Simulation summary

Q: What does DFT-r2SCAN give for Pt3Y2Si in P-1, no. 2 (nonmagnetic calculation)?
A: The formation energy is -1.3 eV per atom.

Task: estimate the DFT-r2SCAN result for PtRbTe in P6_3/mmc, no. 194.
Answer: bulk modulus 43 GPa

Task: estimate the r2SCAN+rVV10 result for SrCsCl3 in Imma, no. 74.
Answer: volume 35 Å³ per atom

Task: estimate the PBEsol with Hubbard-I f levels result for OsGd2Li in Fm-3m, no. 225.
Answer: calculated gap in the Hubbard-I limit, where it is zero or a 4f level sets it 0.0 eV

Q: What does DFT-r2SCAN give for MgLaLi2 in Fm-3m, no. 225?
A: The volume is 25 Å³ per atom.

Q: What does r2SCAN+U give for Ba2NiRhO6 in Fm-3m?
A: The calculated band gap is 0.5 eV.

Q: What does DFT-HSE06 give for TlCsO2 in P6_3/mmc, no. 194?
A: The calculated band gap is 2.2 eV.

Q: What does r2SCAN+U+rVV10 give for NiBiO3 in R3c, no. 161?
A: The volume is 11 Å³ per atom.

Task: estimate the DFT-r2SCAN result for RhSr2Li in Fm-3m, no. 225.
Answer: formation energy -0.1 eV per atom

Task: estimate the DFT-PBE result for Ni2Ca in P6_3/mmc, no. 194.
Answer: density 5.58 g/cm³, energy above competing phases 22 meV/atom, cohesive energy 3.98 eV/atom and states at Fermi level 0.81 per eV per atom

Task: estimate the r2SCAN+D3 result for BiO2 in C2/c, no. 15.
Answer: formation energy -1.1 eV per atom

Task: estimate the r2SCAN+U result for Fe2MnCoO6 in R3, no. 146.
Answer: density 5.40 g/cm³ and energy above competing phases 47 meV/atom

Task: estimate the r2SCAN+U result for FeCl2F in C2/c, no. 15.
Answer: volume 20 Å³ per atom

Q: What does DFT-r2SCAN give for xenotime YPO4?
A: The Debye mean of the sound speeds is 4.26 km/s, the highest sound speed in any direction is 9.40 km/s, the lowest sound speed in any direction is 2.03 km/s, the acoustic impedance of a polycrystal is 31.7 MRayl and the least lattice thermal conductivity at 300 K by Cahill's model is 1.28 W/(m K).

Q: What does DFT-PBE give for BaF2 in P6_3mc, no. 186?
A: The density is 4.82 g/cm³, the energy above competing phases is 92 meV/atom and the cohesive energy is 5.20 eV/atom.
Measurements on BaF2 (Fm-3m) find a cohesive energy of 366.7 kcal/mol. Measurements on BaF2 (fluorite, Fm-3m) find a density of 4.89 g/cm³ (single crystal).

Q: What does r2SCAN+rVV10 give for Fe2RbCsTe4 in P2/c, no. 13?
A: The largest atomic moment is 3.35 μB, the magnetisation is 0.00 T and the lead of parallel spins over the best other order is -383 meV per magnetic atom.

Task: estimate the DFT-r2SCAN result for NaCl-type FeN.
Answer: net magnetic moment 0.0 μB per atom

Q: What does DFT-r2SCAN give for MnNa2Cl4 in Pbam, no. 55?
A: The largest atomic moment is 4.43 μB, the magnetisation is 0.00 T and the lead of parallel spins over the best other order is -2 meV per magnetic atom.

Task: estimate the r2SCAN+rVV10 result for AuCs3Ge4 in Pmmn, no. 59.
Answer: density 5.18 g/cm³, energy above competing phases -50 meV/atom and cohesive energy 3.14 eV/atom

Task: estimate the DFT-r2SCAN result for Li2MoO4 in I-42d.
Answer: net magnetic moment 0.0 μB per atom

Q: What does DFT-r2SCAN give for InMnY in Amm2, no. 38?
A: The volume is 24 Å³ per atom.

Q: What does DFT-r2SCAN give for Y2Os3Al in P63/mmc?
A: The calculated band gap is 0.0 eV.

Task: estimate the DFT-r2SCAN result for ordered Mg0.5Cd0.5Pd in I4/mmm, no. 139.
Answer: net magnetic moment 0.0 μB per atom

Task: estimate the r2SCAN+rVV10 result for ThSnS3 in Pnma.
Answer: net magnetic moment 0.0 μB per atom

Task: estimate the rev-vdW-DF2 result for MoTeI in F-43m.
Answer: calculated least direct gap 0.64 eV

Q: What does DFT-r2SCAN give for ThY2Si3 in Cmcm, no. 63?
A: The formation energy is -0.8 eV per atom.

Task: estimate the DFT-HSE06 result for RhMgRbI6 in Imma, no. 74.
Answer: calculated least direct gap 1.30 eV

Task: estimate the DFT-HSE06 result for KNd2NbO6 in C2/m (remark: 4f moments left out).
Answer: net magnetic moment 0.0 μB per atom

Q: What does DFT-r2SCAN give for CsAg2F5 in C2/c?
A: The lead of parallel spins over the best other order is -50 meV per magnetic atom.

Task: estimate the DFT-r2SCAN result for PdMn2 in I4/mmm, no. 139.
Answer: largest atomic moment 3.97 μB, magnetisation 0.00 T, size of the spin polarisation at Fermi level 0.0 % and lead of parallel spins over the best other order -269 meV per magnetic atom

Task: estimate the DD-r2SCANH with spin-orbit coupling result for spinel CdIn2Se4 in Fd-3m.
Answer: calculated band gap 1.4 eV
When CdIn2Se4 (P-42m) is measured, the band gap is 1.55 eV (photocurrent spectral response in a photoelectrochemical cell).

Task: estimate the r2SCAN+rVV10 result for CdCl2-type CoCl2 in R-3m, no. 166.
Answer: calculated band gap 1.5 eV
Measurements on it find an optical gap of 3.35 eV (single crystal, charge-transfer absorption edge).